First-principles data

Ca2MgAu2 in Immm by HSE06 => computed band gap E<sub>g</sub> 0.00 eV
In<sub>5</sub>GaAl<sub>2</sub>Sb<sub>8</sub> in Cm, +1% (001) biaxial strain by PBEsol (remark: doubtful) => strain energy per atom 2.340 meV per atom
BaCa<sub>2</sub>Sn in Cmcm by PBEsol => bulk modulus B 23 GPa
α-Mg<sub>2</sub>V<sub>2</sub>O<sub>7</sub> in P2<sub>1</sub>/c, under uniaxial strain of -3% in the [010] direction, other dimensions fixed by HSE06 (remark: without LO-TO splitting) => highest-frequency Γ mode without LO–TO splitting 1047 cm-1
wolframite-type MgMoO<sub>4</sub> by rMGGAC => computed band gap E<sub>g</sub> 2.97 eV [experimental value: MgMoO4 (C2/m): optical gap = 4.97 eV (the energy at which the edge's Urbach tails converge, from 100 to 500 K, by optical absorption, on a single crystal)]
Cd<sub>2</sub>Si<sub>2</sub>PAs<sub>3</sub> in C2, P1 site ordering, fraction of unlike pairs = 67% by r2SCAN => volume 23.2 Å³/atom
Fe<sub>4</sub>IrCoSi<sub>2</sub> in P-4m2 by LDA => net spin moment 1.15 Bohr magnetons per atom
Bi₂Cu₃K₂Rb in R3̄m, #166 by LDA => hole conductivity effective mass (directional harmonic mean) 0.508 m_0
2H-NbSe<sub>2</sub>, uniaxial strain ∥ [1-100]: +1.5% by rVV10 => computed band gap E<sub>g</sub> 0.00 eV [experimental value: unstrained NbSe2 (2H, P63/mmc): band gap = 0 eV (a metal, no gap)]
Mg<sub>3</sub>LuAl<sub>2</sub>N<sub>3</sub>O<sub>3</sub> in C2/m by SevenNet-0 (machine-learned potential) => wavenumber of the lowest-lying optical phonon at the Brillouin zone centre (negative if imaginary) -156.1 cm-1
LiFeI<sub>4</sub> in P2/m, spin-paired calculation by rev-vdW-DF2 => density of states N(E) averaged over approximately E<sub>F</sub> ± 0.4 eV 1.218 states/eV per atom, energy relative to the ferromagnetically initialized state 281.2 meV per Fe atom
Nb<sub>2</sub>GaC MAX phase, under uniaxial strain of +1% in the [0001] direction, other dimensions fixed by r²SCAN+SOC => density of states N(E) averaged over approximately E<sub>F</sub> ± 0.2 eV 0.421 states/eV per atom, strain energy per atom 1.300 meV per atom, applied uniaxial stress (σ > 0 for tension) 2.876 GPa
brucite-type H<sub>2</sub>NiO<sub>2</sub> by rev-vdW-DF2 => Hill-averaged shear modulus G<sub>H</sub> 41.29 GPa, VRH Young's modulus 102.3 GPa, elastic stiffness constant C<sub>11</sub> 172.5 GPa, elastic stiffness constant C<sub>12</sub> 70.66 GPa, elastic stiffness constant C<sub>13</sub> 28.79 GPa, elastic stiffness constant C<sub>33</sub> 68.06 GPa
CrCo<sub>2</sub> in Cmcm, -2% (001) biaxial strain by HSE06 => density of states N(E) averaged over approximately E<sub>F</sub> ± 0.2 eV 0.596 states/eV per atom, strain energy per atom 16.96 meV per atom, average in-plane stress (tensile positive) -14.35 GPa
Ca2BiTaO6 in C2/m by MACE-MPA-0 (machine-learned potential) (remark: without LO-TO splitting) => highest-frequency Γ mode without LO–TO splitting 718 cm-1
SiCl2F3I in Cmce, at 0.5 GPa by LDA => electron effective mass 1.61 m_0
Ti<sub>3</sub>S<sub>5</sub> in C2/c by PBEsol (remark: doubtful: the average over energy may be far from the value at the Fermi level itself, and can even change the other way) => density of states N(E) averaged over approximately E<sub>F</sub> ± 0.4 eV 0.601 states/eV per atom
CuPt2AgAl4 in Pmmm by HSE06 => density of states N(E) averaged over approximately E<sub>F</sub> ± 0.2 eV 0.178 states/eV per atom
GeHfO<sub>3</sub> in P4mm by HSE06 => threshold energy for strong absorption (10 per micrometer) 4.466 eV, reflectance R at λ = 589 nm 14.74 %, refractive index n (λ = 589 nm) 2.246, extinction coefficient at 589 nm 0.000, extinction coefficient at 193 nm 0.872
Cd<sub>2</sub>PbS<sub>3</sub> in I4/mmm, using the Cd<sub>2</sub>HgS<sub>3</sub> cell parameters by r²SCAN-L => computed band gap E<sub>g</sub> 0.00 eV
CoNiGa<sub>2</sub> in P4mm by rev-vdW-DF2 (remark: doubtful: it includes the strain energy of another functional's geometry) => energy per atom referenced to the P4/mmm-ordered phase with 11% unlike pairs 3.628 meV per atom
B<sub>2</sub>AsSb in R3m, using the B<sub>2</sub>PSb cell parameters by PET-OMAD-S (machine-learned potential) => Hill-averaged shear modulus G<sub>H</sub> 89.70 GPa, VRH Young's modulus 225.3 GPa, elastic stiffness constant C<sub>11</sub> 283.4 GPa, elastic stiffness constant C<sub>12</sub> 94.64 GPa, elastic stiffness constant C<sub>13</sub> 77.10 GPa, elastic stiffness constant C<sub>33</sub> 321.8 GPa
PtP2O2 in R-3m by RPA@r²SCAN => enthalpy of formation 0.05 eV per atom
Co4PtNi4 in I4/mmm, +2.4% uniaxial strain along [100] by EAM (force field) => strain energy per atom 3.262 meV per atom, applied uniaxial stress (σ > 0 for tension) 3.661 GPa
CdAl2Te4 in P-42m by PET-OMAD-S (machine-learned potential) => volume 31.7 Å³/atom
SrCaIrGaO<sub>6</sub> in Cm, uniaxial strain ∥ [001]: +2% by r2SCAN => net spin moment 0.20 Bohr magnetons per atom
BaAl2SnO6 in R-3 by HSE06+BSE => index of refraction n at a wavelength of 589 nm accounting for electron-hole attraction 1.856
C<sub>4</sub>H<sub>6</sub>N<sub>2</sub>Te<sub>2</sub>Ge in Pmmn, P = 2 GPa by HSE06+D3(BJ) => computed lowest direct bandgap 2.992 eV
Fe<sub>2</sub>In<sub>3</sub> in P-3m1, +2% (0001) biaxial strain by WC => computed band gap E<sub>g</sub> 0.00 eV
Pb<sub>3</sub>MgS<sub>4</sub> in Pmm2 by PET-OMat-S (machine-learned potential) => bulk modulus B 39 GPa
Cr3C2 in Pnma, at 1.5 GPa by OFR2 => computed band gap E<sub>g</sub> 0.00 eV [experimental value: Cr3C2 (Pnma) at ambient pressure: band gap = 0 eV (metallic, no gap)]
rhombohedral S by DD-r²SCANH => computed lowest direct bandgap 4.202 eV, median photon energy of the optical transitions 8.272 eV